| crystal | space group | theory | volume [Å³/atom] | measured |
|---|---|---|---|---|
| Sr2Cu3Al6 | P-62m | r²SCAN | 19.9 | - |
| K4LiAg3Se4 | I-42m | LDA | 23.4 | - |
| Mo2Re2S5Te3 | Pm | HSE06+D3(BJ) | 18.7 | - |
| PbCdSnSe3 | C2 | r²SCAN | 26.7 | - |
| CoGa2Al6 | P-62m | GGA-PBEsol | 15.6 | - |
| Mg2Hg3Te5 | F222 | PET-MAD-S 1.6 (machine-learned potential) | 34.8 | - |
| Mg2AgGaSe2S2 | Fmm2 | r²SCAN | 23.7 | - |
| Cu5Ge | C2/m | r²SCAN | 12.0 | - |
| Na3LiH4Se4 | P2 | PET-OMAD-S (machine-learned potential) | 22.5 | - |
| HoAsO4 | I41/amd | SevenNet-l3i5 (machine-learned potential) | 13.4 | - |
| Co2FeNi6 | P-1 | r²SCAN | 10.7 | - |
| RhAsP | P21 | PET-OMat-S+D3(BJ) (machine-learned potential) | 16.0 | - |
| 2H-tungsten diselenide | - | rev-vdW-DF2 | 20.6 | volume = 20.26 Å³/atom (diffraction) |
| Fe3As | P63/mmc | GGA-PBEsol | 11.4 | - |
| BaSrTiRuO6 | F-43m | r²SCAN | 12.4 | - |
| Ta2SnO6 | C2/m | GGA-PBEsol | 14.4 | Ta2SnO6 (Cc): volume = 12.85 Å³/atom (diffraction) |
| Zr4HF3 | I-42m | r²SCAN | 15.4 | - |
| Ti5WRu6 | Immm | r²SCAN | 14.5 | - |
| Hf5Sn3B4N4 | Cm | GGA-PBEsol | 14.1 | - |
| MgYPd4Sn2 | R-3m | MACE-MPA-0 (machine-learned potential) | 18.4 | - |
| Ta3Nb5N6 | Amm2 | GGA-PBEsol | 11.6 | - |
| MnAlB | C2/m | r²SCAN | 10.3 | - |
| BaCoSeSO8 | Cm | PET-OMat-S (machine-learned potential) | 15.3 | - |
| HfZr2Tl6Ga3 | Fmmm | HSE12s | 21.7 | - |